DFT results

V2GaSn2 (No. 64) by DFT (PBE) -> calculated energy band gap 0.00 eV
In2ZrF6 (I41) by DFT (PBE) -> density ρ 2.65 g/cm3, energy above the convex hull of competing phases 47 meV atom⁻¹, cohesive energy Ec 4.78 eV/atom
KClO4 (No. 15) by DFT (r2SCAN) -> formation energy from the elements -0.72 eV/atom [lab value: KClO4 (orthorhombic, Pnma): formation enthalpy = -433 kJ/mol]
RbMgAlF6 (No. 216) by r²SCAN0 -> formation energy from the elements -3.75 eV/atom
HfTi3Al2 (No. 187) by anisotropic Eliashberg theory in PBEsol -> superconducting critical temperature Tc (anisotropic Migdal–Eliashberg) 1.3 K
CeMgPt (P-62m) by DFT (r2SCAN) -> volume per atom 22.6 A^3/atom [lab value: volume = 22.70 Å³/atom (diffraction)]
cubic BaF2 (Fm-3m) by r²SCAN0 -> formation energy from the elements -4.28 eV/atom [lab value: formation enthalpy = -1207.1 kJ/mol, or -4.1703 eV/atom (298 K)]
Li2SiO3 (No. 9) by hybrid DFT (HSE06) -> calculated smallest direct band-gap energy Eg,dir 7.28 eV, density ρ 2.53 g/cm3, energy above the convex hull of competing phases 37 meV atom⁻¹ [lab value: Li2SiO3 (Cmc21): density = 2.52 g/cm³]